Simulation summary

Within DFT-PBEsol, wurtzite mercury sulfide is found to have a volume of 25.6 Å³/atom. Measurements on HgS (F-43m) find a volume of 25.05 Å³/atom (diffraction).
Within DFT-r2SCAN, Sn2Si3CGe4 in Imm2 (biaxial ε∥ = +2%, (001) plane) is found to have a volume of 21.9 Å³/atom.
Within DFT-r2SCAN, TiWSi4 in Cmmm is found to have a volume of 13.7 Å³/atom.
Within DFT-r2SCAN, Ga2B3N3P2 in Cm is found to have a volume of 10.3 Å³/atom.
VW2CN2 in P3m1 was studied in DFT-PBEsol, where its volume equals 9.7 Å³/atom.
BiSb in P21/m (-1% uniaxial strain along [001]) was studied in MACE-MPA-0 (machine-learned potential), where its volume equals 34.7 Å³/atom.
Li3VTe3S in R3m was studied in SevenNet-l3i5 (machine-learned potential), where its volume equals 29.9 Å³/atom.
Within rev-vdW-DF2, SnO (tin monoxide) in Cmce (optimized from Cmce configuration 1) is found to have a volume of 18.0 Å³/atom. Experimentally, SnO (P4/nmm) has a volume of 17.48 Å³/atom (diffraction).
Within PET-MAD-S 1.6 (machine-learned potential), SnGeO4 in Cmmm is found to have a volume of 10.7 Å³/atom.
Cs2PbGeI6 in Fm-3m was studied in DFT-PBEsol, where its volume equals 44.1 Å³/atom.
MgZnO2 in R3m was studied in PET-OMat-S (machine-learned potential), where its volume equals 12.3 Å³/atom.
Within DFT-PBE, fcc cadmium is found to have a volume of 22.2 Å³/atom. Experimentally, Cd (P63/mmc) has a volume of 21.59 Å³/atom (diffraction).
Within DFT-PBE, Sc2InN3 in P-3m1 is found to have a volume of 12.0 Å³/atom.
Within DFT-PBE, delafossite CuYO2 in R-3m is found to have a volume of 15.7 Å³/atom.
SrAg5 in P6/mmm was studied in PET-OMat-S (machine-learned potential), where its volume equals 22.4 Å³/atom. When it is measured, the volume is 21.47 Å³/atom (diffraction).
Within DFT-PBE, Ni6Al7In2 in R3 (-1.2% uniaxial deformation along [1-100]) is found to have a volume of 14.7 Å³/atom.
Cu4PtNi2Al in R-3m was studied in EAM (force field), where its volume equals 12.3 Å³/atom.
Within r2SCAN+D3(BJ)-ATM, LiAuO in I4/mmm is found to have a volume of 13.2 Å³/atom.
spinel CdAl2S4 in Fd-3m was studied in revPBE, where its volume equals 20.3 Å³/atom. In experiments on CdAl2S4 (I-4), the volume is 22.82 Å³/atom (diffraction).
Ga3BP3Sb in P3m1 was studied in PET-OMat-S (machine-learned potential), where its volume equals 20.2 Å³/atom.
LaScAl2O6 in P-3m1 (biaxial ε∥ = +1%, (10-10) plane) was studied in DFT-PBE, where its volume equals 12.2 Å³/atom.
Within MACE-MPA-0 (machine-learned potential), TiCoCu2 in P4mm is found to have a volume of 12.7 Å³/atom.
YGaN2 in P3m1 was studied in DFT-r2SCAN, where its volume equals 14.9 Å³/atom.
Within MACE-MPA-0 (machine-learned potential), Co2NiGe6 in P-3m1 (at 6 GPa) is found to have a volume of 14.7 Å³/atom.